Simulation summary

delta-WN in #187, (11-20) facet, 8.5-Å-thick slab by PBE (remark: doubtful: it includes the strain energy of another functional's geometry) => surface energy per unit area 1.7 J m-2
CdHgZnS3 in #8 by HSE06@PBE => theoretical direct gap Eg,dir 1.556 eV
CoPd in #187, (11-20) facet, 5.3-Å-thick slab by PBEsol => mean nearest-neighbor separation 2.397 Å, film thickness (nucleus to nucleus) 4.106 Å, minimum interatomic distance 2.294 Å
Ru2GaAl in #123 by PBEsol => theoretical E_gap 0.0 eV
2H-MoTe2, atomically thin sheet, 1 monolayer by r2SCAN => electron affinity χ 3.8 eV; vs measured: MoTe2 (P63/mmc): electron affinity = 4.14 eV (film, 5.6 nm, UPS valence edge combined with the Tauc gap)
ScInO3 in #148, tin atom occupying an indium lattice site (site 2 of 2), 25% Sn-doped by r2SCAN => a 5.493 Å, lattice parameter c 15.38 Å, average distance from the dopant site to its 6 nearest neighbors 2.202 Å, per-atom volume change ΔV/V0 1.861 %
C49 ZrSi2, (001) facet, 9.2-Å-thick slab by LDA (remark: doubtful: it includes the strain energy of another functional's geometry) => surface energy per unit area 1.8 J m-2
LiCrSSe in #160, neutral antisite sulfur on the selenium sublattice, relative to the pure elements, supercell of 28 atoms by RPBE (remark: doubtful: it includes the strain energy of another functional's geometry) => E_form -0.4 eV
fluorite-type CoSi2 by PBEsol => density of states N(E) averaged over approximately EF ± 0.4 eV 0.367 states/eV per atom
Zr in #225, (001) facet, 4.5-Å-thick slab by MEAM (force field) => surface energy per unit area 2.4 J m-2; vs measured: Zr (α (hcp), P63/mmc): mean surface energy = 1.9 J/m²
ScNi2Si2 in #139, (100) facet, 5.7-Å-thick slab by PBE => surface energy per unit area 1.9 J m-2
Sr6SiGeO2 in Imm2 by PBEsol => formation energy per atom -1.4 eV atom⁻¹
1T-HfSe2 in #164, niobium atom occupying a hafnium lattice site, on 1 of 9 sublattice sites by LDA (remark: doubtful) => total spin moment ms of the cell 0.092 Bohr magnetons, highest spin magnetic moment among all atomic sites 0.039 Bohr magnetons
Sb4SeTe5 in #12, neutral tellurium-site vacancy (site 1 of 3), relative to the pure elements, supercell of 30 atoms by PBE+D3(BJ) => E_form 1.7 eV
Na2S in #225, (110) facet, 15.8-Å-thick slab by LDA => VBM depth below vacuum 4.8 eV
MnBi2Se2Te2 in #166, atomically thin sheet, 2 monolayers by LDA => electron affinity χ 4.6 eV